Within PBEsol, B1 zinc oxide is found to have a static permittivity of 25.6. When ZnO (P63mc) is measured, the static permittivity is 8.75.

Within LDA, mercury(I) oxide (#224) (remark: doubtful) is found to have a density of states within about 0.2 eV of the Fermi level of 0.382 states/eV per atom.

Within LDA, FeZnO2 (#99) (remark: doubtful) is found to have a net moment of 0.64 μB/atom.

Sn2SiGeO8 (#71) was studied in r²SCAN, where its mean electron mass equals 0.23 m_e.

ordered Hf0.5Zr0.5I4 (#3) was studied in HSE06@PBE, where its theoretical smallest direct gap equals 2.917 eV.

Ga2AlN3 (#156) (P3m1 configuration, 17% heteroatomic pairs) was studied in WC (remark: doubtful: it includes the strain energy of another functional's geometry), where its energy of formation equals -0.81 eV/atom.

Within r²SCAN, 6R-calcium disilicide is found to have a density of states at the Fermi level of 0.160 states/eV per atom.

Within LDA, indium monotelluride (#12) ((001)-plane biaxial strain: -4.5%) (remark: doubtful: the gap is so narrow that the bands may be crossed or inverted) is found to have a theoretical smallest direct gap of 0.355 eV. Experiment gives unstrained InTe (I4/mcm) a band gap of 0.22 eV (polycrystal, optical absorption).

Mg2AsBr (#160) (at 8 GPa) was studied in PBE, where its lattice constant a equals 4.264 Å, its lattice constant c equals 18.11 Å, its density equals 3.554 g/cm³, its mean distance to the nearest neighbour equals 2.487 Å, its shortest distance from Mg to its first shell of neighbours equals 2.431 Å and its longest distance from Mg to its first shell of neighbours equals 2.462 Å.

TlLuS2 (#166) was studied in MACE-MPA-0 (machine-learned potential), where its volume equals 25.5 Å³/atom.

Within PBEsol, ordered Hf0.25Zr0.75Se2 (#215) (remark: without LO-TO splitting) is found to have a top optical phonon of 229 cm-1.

Within LDA, α-germanium monosulfide ((100)-plane biaxial strain: +3.6%) is found to have a mean electron mass of 0.27 m_e.

Within HSE06@PBE, Mg2Zn2TeSe3 (Fmm2) (+0.75% biaxial strain in the (001) plane) is found to have a theoretical band gap of 2.37 eV.

Ru2CoIrSi8 (#160) was studied in SevenNet-l3i5 (machine-learned potential) (remark: without LO-TO splitting), where its top optical phonon equals 431 cm-1.

A sheet of La2GeBr2 (+1.6% biaxial strain in its plane) was studied in PET-MAD-S 1.6 (machine-learned potential), where its energy relative to the unstrained cell equals 3.657 meV/atom and its mean in-plane stress, positive in tension equals 1.056 N/m.

Y6ScInN8 (R-3m) was studied in SevenNet-0+D3(BJ) (machine-learned potential), where its shear modulus (Hill average) equals 82.94 GPa, its Young's modulus (Hill average) equals 212.0 GPa, its elastic constant C11 equals 274.2 GPa, its elastic constant C12 equals 109.1 GPa, its elastic constant C13 equals 99.27 GPa and its elastic constant C33 equals 271.2 GPa.